First-principles data

KGdCo₂O₆ [P4/mmm, #123] | DFT (PBEsol) | total magnetic moment per atom 1.1 Bohr magnetons per atom
cubic strontium hafnium oxide, under an applied pressure of 9 GPa | rSCAN (remark: doubtful) | m_h* (harmonic average over directions) 1.211 m_0
Li2PdIn [F-43m], on the lattice of Li2PdAl | MACE-MPA-0 (machine-learned potential) (remark: without LO-TO splitting) | ω_max(Γ) 429 cm-1
SrBaTi₂O₆ [Amm2, #38] | vdW-DF-cx | electron effective mass m* 0.61 m_0
ZrGe₂SiO₈ [C2, #5] | DFT (PBE) | formation energy per atom -2.2 eV per atom
Li₂SiO₃ (dilithium metasilicate) [Cmc2₁, #36], (001) in-plane biaxial strain of -3.6% | DFT (PBEsol) | calculated min. direct gap 5.584 eV
SiGe [Imm2, #44] | DFT (PBEsol) | transverse sound velocity v_t of the polycrystalline aggregate 3.798 km/s | elastic Debye temperature θ_D 451.4 K
HfSiC₂ [P6₃mc, #186], (0001) in-plane biaxial strain of +1.6% | DFT (PBEsol) | electron effective mass m* 0.32 m_0
Al₅GaN₆ [P31m, #157] | PET-MAD-S 1.6 (machine-learned potential) | mean atomic volume 11 Å^3/atom
Fe₂Co₄ZnSi [R-3m, #166] | DFT (r2SCAN) (remark: doubtful) | average DOS within approximately ±0.2 eV of the Fermi level 0.305 states/eV per atom | spin polarisation in the vicinity of the Fermi level 21.06 %
SrCoGeO₄ [Pnma, #62] | PBE+U | mean atomic volume 15 Å^3/atom
TiC (titanium(IV) carbide) [P-6m2, #187] | DFT (PBE) | formation energy per atom -0.2 eV per atom [expt.: TiC (Fm-3m): formation enthalpy = -44.1 kcal/mol (298 K)]
cubic diamond (carbon) | DFT (PBEsol) | mean atomic volume 6 Å^3/atom [expt.: volume = 5.67 Å³/atom (diffraction)]
ScBN₂ [P3m1, #156] | DFT (PBEsol) (remark: doubtful) | electron effective mass m* 0.94 m_0
Pd2GeSi [Pmma] | DFT (r2SCAN) | average DOS within approximately ±0.2 eV of the Fermi level 0.234 states/eV per atom
W₂Se₃Te [Imm2, #44], (010) in-plane biaxial strain of -2.4% | PBE+D3(BJ) | m_h* (harmonic average over directions) 1.049 m_0 | ΔE vs. the undeformed cell 16.99 meV/atom | half-trace of the in-plane stress tensor (compression negative) -5.559 GPa